First-principles data

Calculations on As substituting for Al (next to 4 Al and 8 Ni) in Ni5Al3 in Cmmm (1 in 12) with PBEsol+DMFT yield a maximum long-time d-shell magnetic moment in the paramagnetic phase of 0.078 μ_B and a maximum short-time (τ = 0) d-shell moment of 0.984 μ_B. With MS-B86bl, we obtain for GaAg₂Ca in Pnma, #62 a computed band gap Eg of 0.00 eV. Calculations on the (0001) surface of Hf2Se in P63/mmc (12.2 Å film) with r2SCAN yield a mean density of states in a window of roughly ±0.2 eV centred on EF of 1.269 states/eV per atom. With r2SCAN+rVV10, we obtain for AlTi₃C in R3̄m, #166 a mean density of states in a window of roughly ±0.4 eV centred on EF of 0.643 states/eV per atom. Calculations on Mn5Rh in P-62m with HISS yield a computed band gap Eg of 0.00 eV. With MACE-MPA-0 (machine-learned potential), we obtain for SnScBa in P4/nmm, #129 an average volume per atom of 34.8 Å³ per atom. With r2SCAN, we obtain for In substituting for Al (site 3 of 3) in RuAl6 in Cmcm (1 in 24) a substitution energy of 0.80 eV. Calculations on neutral V(Zr) in In₅IrZr in P4/mmm, #123 (vs. pure elements, 28 atoms/cell) with LDA (remark: doubtful: it includes the strain energy of another functional's geometry) yield a defect formation energy of 0.76 eV. Calculations on P substituting for Te in TeO3 in R-3c (1 in 8) with r2SCAN yield a substitution energy of 0.11 eV. With PBEsol, we obtain for SnSr₂Sb₂ in P4/mbm, #127 (remark: doubtful: the cell is unstable against strain in DFT) a stiffness matrix element C11 of -1.13 GPa, a stiffness matrix element C12 of 97.58 GPa, a stiffness matrix element C13 of 24.96 GPa, a stiffness matrix element C33 of 77.56 GPa and a stiffness matrix element C44 of 22.16 GPa. Measurements on CoB (Pnma) find a volume of 7.86 Å³/atom (diffraction). With PBEsol, we obtain for cobalt monoboride (CoB) in Cmcm, #63 an average volume per atom of 7.6 Å³ per atom. With r2SCAN, we obtain for P(N) (site 1 of 6) in Al₃B₄N₆As in R3m, #160 (4.17% P substitution) a length of lattice vector a of 2.956 Å, a c of 50.99 Å, a ⟨dNN⟩ at the dopant site of 1.830 Å and a lattice volume change on a per-atom basis of 2.477 %. With HSE06, we obtain for the (001) surface plane of LaCaSi₂ in Cmcm, #63 (13.1 Å thick film) an E_vac − EF of 3.68 eV. Calculations on the (110) surface plane of Pd₃PtW₂ in Pmm2, #25 (4.5 Å thick film) with PBEsol yield a surface energy per unit area of 2.19 J/m2. With DD-r2SCANH, we obtain for Au substituting for Cu in Rb2NaCuF6 in Fm-3m (1 in 4) (remark: doubtful) a computed maximum gap around the Fermi energy of 5.079 eV. Calculations on the (010) surface of MgAg2SiSSe3 in Cm (16.2 Å film) with HSE06 yield a surface energy per unit area of 0.38 J/m2.